First-principles data

formula  symmetry  system  theory  remark  result  experimental value
Ra$_2$LaSbO$_6$  R-3  using the Ra$_2$LaBiO$_6$ cell parameters  r²SCAN  doubtful  softest optical mode frequency at q = 0 (negative if unstable) 51.07 cm-1; mean high-frequency relative permittivity 4.063; zero-frequency electronic refractive index (directional average) 2.016; optical anisotropy Δn (n$_e$ − n$_o$) -0.003  -
SrAsH  P21/m  -  PBEsol+D3  -  average electron effective mass 0.35 m0  -
RbBe$_3$ZnPAs$_2$  Pmm2  -  GGA-PBEsol  -  calculated minimum direct band gap 0.390 eV  -
monoclinic Ga$_2$O$_3$  -  under uniaxial strain of -2.4% in the [100] direction  GGA-PBEsol  without LO-TO splitting  maximum zone-center phonon frequency (no LO-TO splitting) 734 cm-1  unstrained Ga2O3 (monoclinic beta, C2/m): highest zone-centre phonon 766.9 cm⁻¹ (single crystal, 293 K, polarized micro-Raman)
SbGaO$_3$  Pcca  -  LDA (VWN)  -  average electron effective mass 0.36 m0  -
BaZnO$_2$  Cmcm  -  GGA-PBEsol  -  E$_{form}$ -2.10 eV/atom  -
MgZr$_2$Au$_3$  P4/mmm  using the MgTi$_2$Au$_3$ cell parameters  GGA-PBEsol  -  average DOS within approximately ±0.2 eV of the Fermi level 0.663 states/eV per atom  -
CdZn2In2O6  R3m  +1.5% biaxial strain in the (11-20) plane  GGA-PBEsol  -  calculated minimum direct band gap 0.297 eV  -
CaNiPdSi$_2$  I-4m2  -  r²SCAN  -  average DOS within approximately ±0.2 eV of the Fermi level 0.539 states/eV per atom  -
TiRh4  I4/mmm  on the lattice of CrRh4  HSE  without LO-TO splitting  maximum zone-center phonon frequency (no LO-TO splitting) 270 cm-1  -
AuGaTe$_2$  P1  -  HSE06+D3(BJ)  -  calculated band gap 0.37 eV  -
In2BiSbS6  Pmn21  -0.75% biaxial strain in the (100) plane  MACE-MPA-0 (machine-learned potential)  -  strain energy per atom 0.363 meV atom⁻¹; average in-plane stress (tensile positive) -0.313 GPa  -